Simulation summary

r²SCAN gives Ti$_2$FeCoRh$_2$Al$_2$ (P$\bar{4}$m2) a nearest neighbours (Co–Al) of 2.57 Å, a nearest neighbours (Rh–Al) of 2.57 Å, a nearest neighbours (Ti–Fe) of 2.57 Å and a nearest neighbours (Ti–Rh) of 2.57 Å.

r²SCAN gives ScFeAl$_5$ intermetallic (P4/mmm) an energy of formation of -0.37 eV per atom.

r2SCAN+rVV10 gives C$_4$H$_6$CdO$_2$S$_4$ (C2/c) a hole mass (at 2° from c) of 1.8 m_e, a hole mass (along b) of 5.2 m_e and a hole mass (at 2° from the normal to the bc plane) of 15 m_e.

r²SCAN gives La$_4$Pd$_3$Sn intermetallic (Pmm2) an electrons per atom (filled shells, Sn 5s) of 1.3, a band centre from the Fermi level (filled shells, Sn 5s) of -7.34 eV, an electrons per atom (filled shells, Sn 5p) of 2.9 and a band centre from the Fermi level (filled shells, Sn 5p) of -1.87 eV.

r2SCAN+rVV10 predicts that the thallium scandium iodide TlScI$_4$ (C2/m) has an electrons per atom (filled shells, Tl 6s) of 2.0, a band centre from the valence band top (filled shells, Tl 6s) of -4.33 eV, an electrons per atom (filled shells, Tl 6p) of 1.0, an electrons per atom (filled shells, Sc 3d) of 1.6, an electrons per atom (filled shells, I 5p) of 5.3 and a band centre from the valence band top (filled shells, I 5p) of -2.15 eV.

r²SCAN gives the barium titanium oxide BaTiO$_3$ (P$\bar{3}$m1) a gap slope with pressure of 10.1 meV/GPa, a computed gap slope with log volume of -1.50 eV and a hydrostatic bulk modulus of 148 GPa. Experiment gives BaTiO3 (P4mm) a bulk modulus of 162 GPa.

r2SCAN+rVV10 gives RbCaICl2 (P4/mmm) a volume of 35.1 Å³ per atom.

r²SCAN predicts that Sc$_5$Bi$_2$ intermetallic (Cmcm) has a mean Bader charge (Sc) of 0.90 e and a mean Bader charge (Bi) of -2.03 e.

r2SCAN+rVV10 gives the tin selenide SnSe (P6$_3$/mmc) a volume of 27.1 Å³ per atom. Measurements on SnSe (Fm-3m) find a volume of 27.27 Å³/atom (diffraction).

r²SCAN gives ScCuZn$_3$ intermetallic (P2$_1$/m) a wavelength (dip in reflectance) of 450 nm and a reflectance (dip in reflectance) of 46 %.

r²SCAN gives TiAu (P4/mmm) an electrons per atom (filled shells, Ti 3d) of 2.9, a band centre from the Fermi level (filled shells, Ti 3d) of -1.70 eV, an electrons per atom (filled shells, Au 5d) of 9.6 and a band centre from the Fermi level (filled shells, Au 5d) of -5.25 eV.

r²SCAN gives Sr$_2$Rh$_2$Cu$_{15}$ intermetallic (R$\bar{3}$m) an interband ε2 (0.5 eV) of 110, an interband ε2 (0.75 eV) of 62, an interband ε2 (1 eV) of 41, an interband ε2 (1.25 eV) of 29, an interband ε2 (1.5 eV) of 25 and an interband ε2 (2 eV) of 19.